β-cristobalite SiO₂ (I-42d) by DFT-PBEsol -> VRH shear modulus G 28.29 GPa, E_Hill 59.03 GPa, C11 81.86 GPa, C12 -41.90 GPa, C13 12.91 GPa, C33 82.18 GPa [lab value: SiO2 (amorphous): shear modulus = 31.1 GPa; SiO2 (amorphous, fused silica): Young's modulus = 72 GPa (298 K)]
Ca₅As₄P₄ (C2/m), neutral V_{Ca} center (site 2 of 3), 26-atom cell, from the pure elements by DFT-HSE06 (remark: doubtful: it includes the strain energy of another functional's geometry) -> formation energy E_f 5.0 eV
Mg₇ZnSeTe₇ (Pmm2) by r2SCAN+D3(BJ)-ATM -> directional harmonic mean hole mass ⟨1/mh*⟩⁻¹ 0.498 m0, mixing energy relative to Mg₈SeTe₇ and Zn₈SeTe₇ in the Pmm2 structure 6.714 meV atom⁻¹
ScAg2InO4 (P-3m1), (11-20) surface, 8.1 Å film by TM -> electron affinity χ 4.0 eV
La2NiCuO6 (R-3), (11-20) surface, 5.4 Å film by DFT-HSE06 -> magnetic moment per atom 0.1 μB per atom
Rh₃Pt (I4/mmm), (100) facet, 3.8 Å film by BEEF-vdW -> workfunction 5.5 eV
SrZnO₂ (Pnma), (100) facet, 14.5 Å film by DFT-HSE06 (remark: doubtful: the cells may differ in a second way, such as a distortion that only some of them made, so their differences needn't come from the stated change) -> computed band gap 2.4 eV [lab value: SrZnO2 (Pnma): band gap = 3.95 eV (nanostructure, optical absorption edge)]
SrNi₃Si₂ (P6₃/mmc) by PBEsol+DMFT -> largest paramagnetic-state d-shell local moment at long times 0.069 μB, max. d-shell μ_inst 0.990 μB